Computed values

compound & symmetry & system & method & remark & result & experimental value \\
\hline
AuPd$_2$Te$_6$ & P$\bar{3}$1m, #162 & +1.2% isotropic strain within the (0001) plane & r2SCAN & - & out-of-plane strain normal to (0001) -1.407 % & - \\
C$_{16}$H$_4$F$_6$P$_2$O$_2$ & P$\bar{1}$, #2 & - & r2SCAN+D3(BJ) & - & cell volume per atom 11.8 A^3/atom & - \\
Be2Cd3SSe4 & I-4m2 & +1.5% biaxial strain in the (001) plane & mBJ & - & effective mass of electrons 0.22 m0 & - \\
Mo$_2$Se$_6$W & P$\bar{6}$m2, #187 & - & LDA & doubtful: it includes the strain energy of another functional's geometry & formation enthalpy -0.67 eV/atom & - \\
ZrAuSn & Pnma & - & r2SCAN & - & density of states within about 0.4 eV of the Fermi energy 0.417 states/eV per atom & - \\
Hf$_5$Pd$_2$ & I4/mmm, #139 & - & PBEsol & - & formation enthalpy -0.32 eV/atom & - \\
GeO$_8$SiSn$_2$ & I$\bar{4}$m2, #119 & - & PBEsol & - & elastic-constant Debye temperature T$_D$ 559.1 K & - \\
AgMnS$_2$ & P6$_3$/mmc, #194 & - & PBEsol+SOC & - & density of states within about 0.2 eV of the Fermi energy 0.403 states/eV per atom; largest single-site spin moment (m$_{max}$) 2.049 Bohr magnetons; largest orbital moment magnitude on any atom 0.009 Bohr magnetons & - \\
Ca$_2$O$_8$SnTi$_2$ & C2/m, #12 & - & vdW-DF3-opt1 & - & computed bandgap 3.02 eV & - \\
AlF$_6$Na$_3$ & I4/mmm, #139 & under 20 GPa & PBEsol & - & effective mass of electrons 0.59 m0 & - \\
UAsTe & P4/nmm & +1.5% biaxial strain in the (001) plane & HISS & - & cell volume per atom 25.9 A^3/atom & unstrained UAsTe (P4/nmm): volume 25.36 Å³/atom (diffraction) \\
HgS$_3$Se$_2$Zn$_4$ & I$\bar{4}$m2, #119 & - & Stillinger-Weber (force field) & without LO-TO splitting & maximum zone-center phonon frequency (no LO-TO splitting) 456 cm⁻¹ & - \\
Se$_2$Sn$_2$TiZr & P4mm, #99 & - & SOGGA & - & bulk elastic modulus 106 GPa & - \\
In$_2$O$_3$ & C2/m, #12 & +3% isotropic strain within the (001) plane & PBEsol & doubtful & orientationally averaged effective hole mass (harmonic average) 2.563 m0 & - \\
CuRbSe & P6$_3$/mmc, #194 & - & PET-MAD-S 1.6 (machine-learned potential) & - & formation enthalpy -0.80 eV/atom & - \\
C$_2$MnSc & P4/nmm, #129 & - & HSE06 & doubtful & G$_{VRH}$ 37.48 GPa; isotropic Young's modulus in the Voigt–Reuss–Hill (VRH) scheme 101.1 GPa; elastic stiffness constant C$_{11}$ 213.2 GPa; elastic stiffness constant C$_{12}$ 83.10 GPa; elastic stiffness constant C$_{13}$ 16.15 GPa; elastic stiffness constant C$_{33}$ 350.2 GPa & - \\
HfNb$_2$O$_8$W & Cmmm, #65 & - & PBEsol & - & bulk elastic modulus 252 GPa & - \\
AlCr$_6$Si & P4/mmm, #123 & - & r2SCAN-L & doubtful & net magnetic moment μ 0.62 Bohr magnetons per atom & - \\
Nb3Cr & P63/mmc & - & r2SCAN-L & - & density of states within about 0.4 eV of the Fermi energy 0.887 states/eV per atom; total-energy difference E − E_C2/m 69.28 meV atom⁻¹ & - \\
CsF$_6$GaHg & P312, #149 & - & HSE06 & - & cell volume per atom 20.2 A^3/atom & - \\
Se$_4$Te$_2$Ti$_2$Zr & P$\bar{3}$m1, #164 & - & PBEsol+DMFT & - & long-time d-shell moment in the paramagnet (maximum over sites) 0.085 Bohr magnetons; largest instantaneous d-shell magnetic moment 1.504 Bohr magnetons; mass enhancement m*/m 1.127 & - \\
Al$_3$Co$_4$Ni & P4mm, #99 & - & PBEsol+DMFT & - & long-time d-shell moment in the paramagnet (maximum over sites) 1.153 Bohr magnetons; largest instantaneous d-shell magnetic moment 1.710 Bohr magnetons; mass enhancement m*/m 2.975 & - \\
NbO$_6$Sr$_2$Ti & I4/m, #87 & - & r2SCAN & - & cell volume per atom 12.6 A^3/atom & - \\
Cu$_2$LuSi & Cmcm, #63 & +2% isotropic strain within the (100) plane & r2SCAN & - & distance from Lu to its farthest first-shell neighbor 3.170 Å; out-of-plane strain normal to (100) -1.572 % & - \\